Simulation summary

1. Fe3Si (Fm-3m), -1.6% uniaxial strain along [001]: DFT-LDA cell volume per atom 10.2 Å³ per atom [lab value: unstrained Fe3Si (Fm-3m): volume 11.34 Å³/atom (diffraction)]
2. Ag2Sn (C2/c): r2SCAN meta-GGA cell volume per atom 19.9 Å³ per atom
3. ZnK2Cs2Sb2 (R-3m): HSE06 hybrid DFT cell volume per atom 48.3 Å³ per atom
4. GaZnNiLa (R3m): GGA-PBEsol cell volume per atom 19.2 Å³ per atom
5. Ga4Ni3CoGe4 (I-42m): HSE06 hybrid DFT cell volume per atom 14.3 Å³ per atom
6. Zn2KBO3Cl2 (R32), -0.75% biaxial strain in the (0001) plane: HSE06 hybrid DFT cell volume per atom 21.0 Å³ per atom
7. Al5TaTi2 (Pmmm): GGA-PBEsol cell volume per atom 15.7 Å³ per atom
8. CuPt-ordered GaInAs2: GGA-PBEsol cell volume per atom 25.5 Å³ per atom
9. β-tellurium(VI) oxide, +0.8% biaxial strain in the (10-10) plane: GGA-PBEsol cell volume per atom 11.8 Å³ per atom [lab value: unstrained TeO3 (R-3c): volume 11.27 Å³/atom (diffraction)]
10. HgCd2S2Se (Imm2): SCAN+rVV10 cell volume per atom 26.2 Å³ per atom
11. Pd2Fe2Cr (I4/mmm), at 1.5 GPa: PET-OMat-S (machine-learned potential) cell volume per atom 12.9 Å³ per atom
12. ZrCo2Ge2 (I4/mmm): PET-OMat-S (machine-learned potential) cell volume per atom 14.7 Å³ per atom
13. Cd4ZnHgSe6 (P1): Stillinger-Weber (force field) cell volume per atom 26.9 Å³ per atom
14. SbS2 (C2/m), -1% biaxial strain in the (001) plane: HSE06+D3(BJ) cell volume per atom 21.3 Å³ per atom
15. SbNS2Cl6 (Immm), at 1 GPa: rVV10 cell volume per atom 24.1 Å³ per atom [lab value: SbNS2Cl6 (Immm) at ambient pressure: volume 26.22 Å³/atom (diffraction)]
16. Pt3NiLa4Si4 (C2): MACE-MPA-0 (machine-learned potential) cell volume per atom 22.1 Å³ per atom
17. HfMo2N (P4/nmm): r2SCAN meta-GGA cell volume per atom 13.8 Å³ per atom
18. Ta2SrBa3O9 (P-3m1), +2% biaxial strain in the (0001) plane: PET-OMat-S (machine-learned potential) cell volume per atom 16.3 Å³ per atom [lab value: unstrained Ta2SrBa3O9 (P63/mmc): volume 16.34 Å³/atom (diffraction)]
19. Au3RbSi (R3m): HSE06 hybrid DFT cell volume per atom 23.7 Å³ per atom
20. NiPdNbTa (P4mm): AM05 cell volume per atom 15.1 Å³ per atom
21. GaInNa2Se4 (I-4): GGA-PBEsol cell volume per atom 28.0 Å³ per atom
22. δ1-molybdenum mononitride: N12 cell volume per atom 9.8 Å³ per atom [lab value: MoN (P63mc): volume 10.01 Å³/atom (diffraction)]
23. Ti4N3 (Cmmm), -2.25% uniaxial strain along [010]: HSEsol cell volume per atom 10.3 Å³ per atom
24. Ni2Sc2GeSi (P-6m2): r2SCAN meta-GGA cell volume per atom 15.2 Å³ per atom